Computed values

Task: estimate the HSE06 hybrid DFT result for rhombohedral BiSnAg [R-3m].
Answer: calculated band gap including spin-orbit coupling 0.00 eV

Task: estimate the r²SCAN+rVV10 result for triclinic V2TaHg2S6 [P-1].
Answer: calculated band gap including spin-orbit coupling 0.00 eV

Q: What does HSE06 hybrid DFT give for rock-salt SnSe [Fm-3m]?
A: The calculated band gap including spin-orbit coupling is 0.20 eV.
Experimentally, SnSe (orthorhombic Pnma layered) has a band gap of 0.94 eV (powder, 300 K, diffuse reflectance).

Q: What does r2SCAN meta-GGA give for ScAuZn [P-6m2]?
A: The calculated band gap including spin-orbit coupling is 0.00 eV.

Task: estimate the r2SCAN meta-GGA result for tetragonal ZnFeTa4 [P4/mcc].
Answer: calculated band gap including spin-orbit coupling 0.00 eV

Task: estimate the r2SCAN meta-GGA result for orthorhombic IrTiZr [Imma].
Answer: calculated band gap including spin-orbit coupling 0.00 eV

Q: What does r²SCAN+rVV10 give for orthorhombic HfCuSr2Se5 [Cmc2_1]?
A: The calculated band gap including spin-orbit coupling is 0.00 eV.

Q: What does HSE06 hybrid DFT give for Ca2PdBi2 [C2/m]?
A: The calculated band gap including spin-orbit coupling is 0.00 eV.

Task: estimate the r2SCAN meta-GGA result for tetragonal Ni9Si2Sb [P4/mmm].
Answer: calculated band gap including spin-orbit coupling 0.00 eV

Q: What does r2SCAN meta-GGA give for rhombohedral InPt3Na2 [R-3m]?
A: The calculated band gap including spin-orbit coupling is 0.00 eV.

Task: estimate the r2SCAN meta-GGA result for rhombohedral W4V9 [R-3m].
Answer: calculated band gap including spin-orbit coupling 0.00 eV

Q: What does HSE06 hybrid DFT give for hexagonal AuBaSb [P-6m2]?
A: The calculated band gap including spin-orbit coupling is 0.00 eV.

Task: estimate the r2SCAN meta-GGA result for tetragonal PbAgRb2F6 [I4/m].
Answer: calculated band gap including spin-orbit coupling 0.00 eV

Q: What does r2SCAN meta-GGA give for Ca2Ir4GaGe3 [P-4m2]?
A: The calculated band gap including spin-orbit coupling is 0.00 eV.

Q: What does r2SCAN meta-GGA give for tetragonal Ir5RhMg2B2 [P4/mbm]?
A: The calculated band gap including spin-orbit coupling is 0.00 eV.

Q: What does r²SCAN+rVV10 give for orthorhombic La5GeBi2 [Pbam]?
A: The calculated band gap including spin-orbit coupling is 0.00 eV.

Q: What does r2SCAN meta-GGA give for Y2Rh3Sn5 [Cmc21]?
A: The calculated band gap including spin-orbit coupling is 0.00 eV.
Experimentally, Y2Rh3Sn5 (Cmc21) has a band gap of 0 eV (metallic, no gap).

Q: What does HSE06 hybrid DFT give for monoclinic AuAgSb4 [P2_1/c]?
A: The calculated band gap including spin-orbit coupling is 0.00 eV.

Task: estimate the r2SCAN meta-GGA result for trigonal Zn10Cu6Ir [P-31m].
Answer: calculated band gap including spin-orbit coupling 0.00 eV

Q: What does r2SCAN meta-GGA give for Y2RhIrAl4 [Amm2]?
A: The calculated band gap including spin-orbit coupling is 0.00 eV.

Q: What does r²SCAN+rVV10 give for orthorhombic CuBiBa2S5 [Cmc2_1]?
A: The calculated band gap including spin-orbit coupling is 0.00 eV.

Q: What does HSE06 hybrid DFT give for TaS4I [C2/c]?
A: The calculated band gap including spin-orbit coupling is 0.00 eV.

Task: estimate the r2SCAN meta-GGA result for monoclinic Ta3Y2Si4 [P2_1/c].
Answer: calculated band gap including spin-orbit coupling 0.00 eV

Task: estimate the r2SCAN meta-GGA result for hexagonal SnAgLa [P-6m2].
Answer: calculated band gap including spin-orbit coupling 0.00 eV